First-principles data

Compound & Symmetry & System & Functional & Remark & Result & lab value \\
\hline
Al$_8$CuPt$_3$ & Pm$\bar{3}$m, #221 & - & r2SCAN & - & density of electronic states g(E) within roughly 0.4 eV on either side of the Fermi level 0.362 states/eV per atom & - \\
Co2AuSn2 & P3m1 & at 3 GPa & HSE06 & doubtful & mean atomic volume 18.0 Å3/atom & - \\
HfNi$_3$Zn$_4$ & I4/mmm, #139 & fixed HfTi$_3$Zn$_4$ cell & MACE-MPA-0 (machine-learned potential) & - & frequency of the lowest Γ-point optical mode (negative values denote imaginary frequencies) -34.73 cm^-1 & - \\
Cd$_4$MgS$_6$Zn & P3m1, #156 & - & GLLB-SC & - & calculated band gap E$_g$ 2.79 eV & - \\
As$_2$Mg & I4$_1$22, #98 & at 4 gigapascals & r2SCAN & - & calculated band gap E$_g$ 1.24 eV & - \\
SnGePb6 & P3m1 & - & r2SCAN+SOC & - & density of electronic states g(E) within roughly 0.2 eV on either side of the Fermi level 0.248 states/eV per atom & - \\
AlLaO$_8$Ta$_2$ & P2/m, #10 & - & PBEsol & - & mean atomic volume 12.2 Å3/atom & - \\
NiAuAgIn2 & P3m1 & - & MACE-MPA-0 (machine-learned potential) & - & ΔH$_f$ -0.06 eV/atom & - \\
AgO$_2$Sc & P6$_3$/mmc, #194 & (0001)-plane biaxial strain: +1% & vdW-DF-cx & - & m$_h$* (harmonic average over directions) 1.947 m₀; strain-induced change in total energy 1.974 meV/atom; average of the two in-plane principal stresses (tension taken as positive) 2.258 GPa & - \\
Ba4CuZn & P4/mmm & - & r2SCAN & - & density of electronic states g(E) within roughly 0.2 eV on either side of the Fermi level 1.065 states/eV per atom; Drude plasma energy ħω_p averaged over directions 3.248 eV; intraband plasma energy for polarisation parallel to the basal plane 3.390 eV; Drude plasma energy ħω_p along the c axis 2.944 eV; directionally averaged resistivity–mean free path product 18.55 10⁻¹⁶ Ω m²; basal-plane ρλ 16.35 10⁻¹⁶ Ω m² & - \\
CuBC4N4 & P-43m & +2.4% biaxial strain in the (111) plane & r2SCAN & without LO-TO splitting & highest Γ-point phonon frequency 2305 cm^-1 & - \\
zinc metagermanate & Amm2, #38 & [010] axis strained uniaxially by +0.8% & r2SCAN & - & mean atomic volume 14.2 Å3/atom & - \\
BeZn2Se3 & Imm2 & - & r2SCAN & - & frequency of the lowest Γ-point optical mode (negative values denote imaginary frequencies) 74.00 cm^-1; ε$_∞$ (isotropic average) 6.117; polarization-averaged long-wavelength refractive index 2.473 & BeZn2Se3 (alloy, F-43m): refractive index 2.4187 (ellipsometry in the visible) \\
AsGa$_2$InN$_2$ & Imm2, #44 & (001)-plane biaxial strain: +0.75% & MACE-MPA-0 (machine-learned potential) & doubtful: it relaxed to a cell whose proportions differ from the given one's by over 8%; without LO-TO splitting & highest Γ-point phonon frequency 442 cm^-1 & - \\
Cd$_2$Ni$_3$Si & R$\bar{3}$m, #166 & - & HSE06 & - & density of electronic states g(E) within roughly 0.2 eV on either side of the Fermi level 0.202 states/eV per atom; Voigt–Reuss–Hill shear modulus 63.85 GPa; E$_{VRH}$ 166.8 GPa; stiffness matrix element C11 214.5 GPa; stiffness matrix element C12 94.34 GPa; stiffness matrix element C13 97.46 GPa & - \\
Ti3Cr2 & R-3m & - & PBEsol & - & ΔH$_f$ 0.00 eV/atom & - \\